Computed values

Mg2CdZn2Te5 [Imm2], +1.5% biaxial strain in the (010) plane / PET-MAD-S 1.6+D3(BJ) (machine-learned potential) / volume: 31.8 Å³/atom
scheelite-type NaO4I [I41/a], +1.5% biaxial strain in the (001) plane / GLLB-SC (remark: doubtful) / hole mass (harmonic mean over directions): 5.654 m_e
tetragonal Pb2TaSnO6 [P4/mmm, tetragonal] / LAK / density of states within about 0.2 eV of the Fermi level: 0.300 states/eV per atom
trigonal TaCrMo4N6 [P3m1, trigonal] / GGA-PBE / density of states within about 0.4 eV of the Fermi level: 0.519 states/eV per atom / spin polarisation near the Fermi level: 10.96 % / largest spin moment on one atom: 1.323 μB
epsilon-Ti2N [P42/mnm] / WC / density of states within about 0.2 eV of the Fermi level: 0.498 states/eV per atom
trigonal Se [P3121, trigonal], under uniaxial strain of -1% in the [11-20] direction / HSE06@PBE / calculated smallest direct gap: 1.671 eV [measured: unstrained Se (P3221): smallest direct gap 1.95 eV (at an unstated temperature)]
tetragonal Li2CdSiSe4 [I-4, tetragonal], biaxially strained by +1.2% in the (001) plane / LDA / electron effective mass: 0.23 m_e
trigonal CuGaS2 [P3m1, trigonal], -3% (0001) biaxial strain, out-of-plane dimension fixed / GGA-PBE / calculated band gap: 0.00 eV [measured: unstrained CuGaS2 (I-42d): band gap 2.46 eV (single crystal, 110 K, direct, A transition, E parallel c, stoichiometric yellow crystal, reflection)]
alpha-LiAlO2 / GGA-PBEsol / bulk modulus: 142 GPa
Y2FeCoO6 [P21/c] / r²SCAN / magnetic moment: 0.50 μB/atom
NaMoSO [R3m] / GGA-PBEsol / bulk modulus: 102 GPa
beta-Bi2Pd / PBE+D3(BJ) / volume: 24.1 Å³/atom [measured: volume 24.46 Å³/atom (diffraction)]
orthorhombic SiS2 / GGA-PBE (remark: doubtful: it includes the strain energy of another functional's geometry) / formation energy: -0.65 eV/atom [measured: formation enthalpy -250 kJ/mol (298 K, thermochemical tables)]
trigonal CdZn5S6 [P3m1, trigonal], at 1.5 GPa / GGA-PBEsol / volume: 19.7 Å³/atom
cubic BaSrZrSnO6 [F-43m, cubic] / GGA-PBE / calculated band gap: 3.63 eV
Zn2GaAl3O8 [R-3m] / SevenNet-0 (machine-learned potential) / formation energy: -2.44 eV/atom
NaNbO2S [P4/mmm], at 10 GPa / GGA-PBEsol / lattice constant a: 3.849 Å / lattice constant c: 4.825 Å / density: 4.181 g/cm³ / mean distance to the nearest neighbour: 2.181 Å / shortest distance from Na to its first shell of neighbours: 2.721 Å / longest distance from Na to its first shell of neighbours: 2.721 Å
h-BN [P63/mmc, hexagonal], +2.4% (0001) biaxial strain, out-of-plane dimension fixed / rev-vdW-DF2 / mean distance to the nearest neighbour: 1.484 Å / shortest distance from B to its first shell of neighbours: 1.484 Å / longest distance from B to its first shell of neighbours: 1.484 Å
monoclinic V2O5 [C2/m, monoclinic] / PBE+U (remark: doubtful: it relaxed to a cell whose proportions differ from the given one's by over 8%) / calculated smallest direct gap: 2.143 eV [measured: V2O5 (Pmmn): smallest direct gap 2.3 eV (powder, diffuse reflectance)]
cubic perovskite PbZrO3, at 4 GPa / PET-OMat-S (machine-learned potential) / volume: 14.3 Å³/atom [measured: PbZrO3 (Pbam) at ambient pressure: volume 14.25 Å³/atom (300 K, diffraction)]
trigonal ordered In0.25Ga0.75Te [P3m1, trigonal], +2% (0001) biaxial strain, out-of-plane dimension fixed / PBE+D3(BJ) / mean distance to the nearest neighbour: 2.644 Å / shortest distance from Ga to its first shell of neighbours: 2.461 Å / longest distance from Ga to its first shell of neighbours: 2.725 Å
YSc2Ga2N5 [R-3m] / GGA-PBEsol / formation energy: -1.19 eV/atom
tetragonal LaOBiS2 / PET-MAD-S 1.6+D3(BJ) (machine-learned potential) (remark: without LO-TO splitting) / highest zone-center phonon: 498 cm-1
wurtzite AlN [P63mc] / GGA-PBEsol (remark: without LO-TO splitting) / highest zone-center phonon: 718 cm-1 [measured: AlN (F-43m): highest zone-centre phonon 646 cm⁻¹ (film, infrared spectroscopic ellipsometry)]
orthorhombic PbF2 / GGA-PBEsol (remark: without LO-TO splitting) / highest zone-center phonon: 350 cm-1 [measured: PbF2 (Fm-3m): highest zone-centre phonon 257 cm⁻¹ (300 K, Raman scattering)]
InS [I4/mcm], -1.5% uniaxial strain along [110] / LDA / volume: 23.1 Å³/atom [measured: unstrained InS (Pnnm): volume 23.29 Å³/atom (diffraction)]
LiCs3BrICl2 [P4/mmm] / PET-OMat-S (machine-learned potential) / shear modulus (Hill average): 5.29 GPa / Young's modulus (Hill average): 13.75 GPa / elastic constant C11: 21.90 GPa / elastic constant C12: 3.15 GPa / elastic constant C13: 5.66 GPa / elastic constant C33: 31.95 GPa
trigonal NbGe2Sb [P3m1, trigonal] / LDA / density of states within about 0.4 eV of the Fermi level: 0.546 states/eV per atom
monoclinic WO3 [P21/c] / r²SCAN / volume: 13.5 Å³/atom [measured: volume 13.22 Å³/atom (diffraction)]
ordered W0.5Mo0.5O3, two-dimensional crystal, uniaxially strained by +2.4% along a shortest lattice vector, transverse dimensions unchanged / GGA-PBE / energy relative to the unstrained cell: 5.110 meV/atom / uniaxial stress, positive in tension: 4.143 N/m
tetragonal ZrRuPdSi2 [I-4m2, tetragonal] / PET-OMat-S (machine-learned potential) / volume: 15.7 Å³/atom
rhombohedral AgBiS2 [R-3m, rhombohedral] / SCAN / calculated band gap: 0.62 eV [measured: AgBiS2 (alloy, Fm-3m): band gap 0.98 eV (295 K, UV-Vis-NIR absorption)]